DFT results

With GFN1-xTB (tight binding), we obtain for In3Ga2P4As [R3m] an elastic constant C44 of 26.70 GPa, a Poisson's ratio (Hill average) of 0.312, a Vickers hardness (empirical estimate) of 4.439 GPa, a longitudinal speed of sound in a polycrystal of 4.838 km/s, a transverse speed of sound in a polycrystal of 2.529 km/s and an elastic Debye temperature of 289.4 K. With PBE+D2, we obtain for Fe3Ni5 [Pmm2, no. 25] a density of states within about 0.2 eV of the Fermi level of 0.992 states/eV per atom, a spin polarisation near the Fermi level of -66.18 % and a largest spin moment on one atom of 2.728 μB. Calculations on SrLa2P2Cl2 [Cc, no. 9] (-0.5% (001) biaxial strain) with HSE06@PBE yield a calculated band gap of 1.88 eV. With PBE, we obtain for BaCd [Pm-3m, no. 221] a volume of 38.8 Å³/atom. Calculations on Ti2CO [R-3m, no. 166] (+2% (11-20) biaxial strain) with LAK yield a density of states within about 0.2 eV of the Fermi level of 0.402 states/eV per atom. With MACE-MPA-0 (machine-learned potential), we obtain for Si3GeSn2 [F222, no. 22] a shear modulus (Hill average) of 17.29 GPa, a Young's modulus (Hill average) of 47.99 GPa, a Poisson's ratio (Hill average) of 0.388, a longitudinal speed of sound in a polycrystal of 4.191 km/s, a transverse speed of sound in a polycrystal of 1.792 km/s and an elastic Debye temperature of 221.1 K. With PBEsol, we obtain for sodium peroxide (NaO) [P4_2/mmc, no. 131] a volume of 16.0 Å³/atom. When NaO (P-62m) is measured, the volume is 12.48 Å³/atom (diffraction). Calculations on Ge3HfSn2S9 [Cmmm, no. 65] with PET-OMat-S (machine-learned potential) (remark: without LO-TO splitting) yield a highest zone-center phonon of 392 cm-1. Calculations on a sheet of NbMoS4 (+1% uniaxial strain in its plane, at right angles to a shortest lattice vector) with PBEsol yield a transverse strain in the plane of -0.254 %. With PBE, we obtain for bismuth trifluoride (BiF3) [Fm-3m, no. 225] an electron effective mass of 0.55 m_e. With LDA, we obtain for FeCo5Pd2 [P3m1, no. 156] a magnetic moment of 1.36 μB/atom. With rev-vdW-DF2, we obtain for B2NAs [P-6m2, no. 187] a volume of 13.4 Å³/atom. Calculations on a sheet of HfSnSe2Te2 (+4.8% biaxial strain in its plane) with PBE yield a work function of 5.82 eV. With SevenNet-l3i5 (machine-learned potential), we obtain for Ba2TiCrO6 [P4/mmm] a shear modulus (Hill average) of 81.07 GPa, a Young's modulus (Hill average) of 206.4 GPa, an elastic constant C11 of 241.2 GPa, an elastic constant C12 of 110.8 GPa, an elastic constant C13 of 110.1 GPa and an elastic constant C33 of 222.4 GPa. With PBE, we obtain for BaPbHf2O6 [P4/mmm, no. 123] a density of 9.085 g/cm³, a mean distance to the nearest neighbour of 2.256 Å, a lattice constant a of 4.178 Å, a lattice constant c of 8.350 Å and a mean distance from the Hf site to its 6 nearest neighbours of 2.089 Å. Calculations on BaGe2V2O8 [P-3m1, no. 164] with PBE+U yield a lattice constant a of 5.757 Å and a lattice constant c of 8.336 Å. Calculations on SbTe4 [P4/mcc, no. 124] (-1.5% (001) biaxial strain) with PBE yield a strain normal to the (001) plane of 0.985 %. Calculations on CaVAsO6 [Cm, no. 8] (+1% biaxial strain in (001), no Poisson relaxation) with HSE06 yield a calculated band gap of 3.86 eV. With PBE, we obtain for Hg2ZnTe3 [C2] a formation energy of -0.18 eV/atom. Calculations on GaSbTe3 [Cm] (at 1 GPa) with PBE+D3(BJ) yield a density of states within about 0.2 eV of the Fermi level of 0.361 states/eV per atom. With PBE, we obtain for TiNbGeSi3 [C2, no. 5] (ε_[100] = +0.5%, uniaxial) a density of states at the Fermi level of 0.253 states/eV per atom. With GFN1-xTB (tight binding), we obtain for ordered ZrSe0.5S0.5 [Imm2, no. 44] a bulk modulus of 59 GPa. With PBE, we obtain for ordered MgS0.5Se0.25Te0.25 [P3m1, no. 156] (-4.5% (0001) biaxial strain) a lowest optical phonon at the zone centre (negative if imaginary) of 30.20 cm⁻¹. Calculations on titanium monosilicide (TiSi) [Cmmm, no. 65] (ε_[001] = -2.4%, uniaxial) with LDA (VWN) yield a density of states within about 0.2 eV of the Fermi level of 0.622 states/eV per atom.